Calculated properties

We ran PET-MAD-S 1.6 (machine-learned potential) on N2STi2 (space group Cmc21, No. 36) (8 GPa) and found that its volume is 14.7 Å³/atom.
When Ge2Si (space group Pmn21) (-3% uniaxial strain along [001]) is calculated with GFN1-xTB (tight binding), the volume is 23.3 Å³/atom.
We ran GGA-PBEsol on Al2CoNi (space group Pm, No. 6) and found that its volume is 12.0 Å³/atom.
We ran MACE-MPA-0 (machine-learned potential) on ordered AlP0.5Sb0.5 (space group P-4m2, No. 115) and found that its volume is 24.7 Å³/atom.
When tetragonal dimolybdenum boride (space group I4/mcm, No. 140) is calculated with SevenNet-l3i5 (machine-learned potential), the volume is 12.3 Å³/atom. Experimentally, it has a volume of 12.15 Å³/atom (diffraction).
When ordered Ta0.5Nb0.5Ni3 (space group Pmm2, No. 25) ((100) biaxial strain, ε = +0.75%) is calculated with GGA-PBE, the volume is 12.5 Å³/atom.
We ran GGA-PBE on InN6Sc2Y3 (space group P3m1, No. 156) and found that its volume is 13.4 Å³/atom.
We ran LDA on ScTe (scandium monotelluride) (space group Fm-3m, No. 225) and found that its volume is 23.8 Å³/atom. Experiment gives ScTe (P63/mmc) a volume of 24.71 Å³/atom (293 K, diffraction).